Simulation summary

Al4CN2O (space group I-42m, no. 121); r2SCAN+SOC; theoretical smallest direct gap: 3.035 eV
KAlSeTe (space group I212121, no. 24); PBEsol; theoretical smallest direct gap: 2.368 eV
LiZrPtGa (space group F-43m, no. 216), +4.5% biaxial (001) strain at constant perpendicular cell length; optB88-vdW; theoretical smallest direct gap: 1.399 eV
InCl (space group Cmcm, no. 63), -0.75% isotropic strain within the (001) plane; HSE06; theoretical smallest direct gap: 1.812 eV
In3AlP2As2 (space group R3m, no. 160); r2SCAN; theoretical smallest direct gap: 0.972 eV
In3NbO4 (space group Imm2); HSE06; theoretical smallest direct gap: 2.582 eV
GaS (space group Pnnm, no. 58), +1% [100] uniaxial strain; RS-DDH; theoretical smallest direct gap: 3.036 eV; vs experiment: unstrained GaS (P63/mmc): smallest direct gap 2.92 eV (modulated reflectance at room temperature)
Ga3AlAsSb3 (space group Pmm2, no. 25), +2.4% biaxial (100) strain at constant perpendicular cell length; HSE06; theoretical smallest direct gap: 0.516 eV; energy relative to the unstrained cell: 14.10 meV/atom; mean in-plane stress, positive in tension: 3.127 GPa
CaPbCdO2Cl2 (space group Cm, no. 8); r2SCAN; theoretical smallest direct gap: 3.464 eV
quartz-type GeO2, +4.5% shear, axes [1-100] and [11-20]; GW (G0W0@r2SCAN); theoretical smallest direct gap: 6.509 eV; vs experiment: unstrained GeO2 (hexagonal, quartz type, P3121): band gap 6.6 eV
Ca3AsBrCl2 (space group P4/mmm), on the lattice of Ca3SbBrCl2; rVV10; theoretical smallest direct gap: 1.733 eV
Ga5As4Sb (space group Imm2), on the lattice of Al5As4Sb; LDA (remark: doubtful: the gap is so narrow that the bands may be crossed or inverted); theoretical smallest direct gap: 0.028 eV
Zr3GeO8 (space group I-42m, no. 121), +1% isotropic strain within the (110) plane; HSE06; theoretical smallest direct gap: 5.906 eV
In5As4Sb (space group I-4, no. 82); HSE06; theoretical smallest direct gap: 0.310 eV
BiSb3P4Se4 (space group P1, no. 1); r2SCAN+D3(BJ); theoretical smallest direct gap: 1.141 eV
MgLu2SiO6 (space group I4/m, no. 87); r2SCAN; theoretical smallest direct gap: 4.519 eV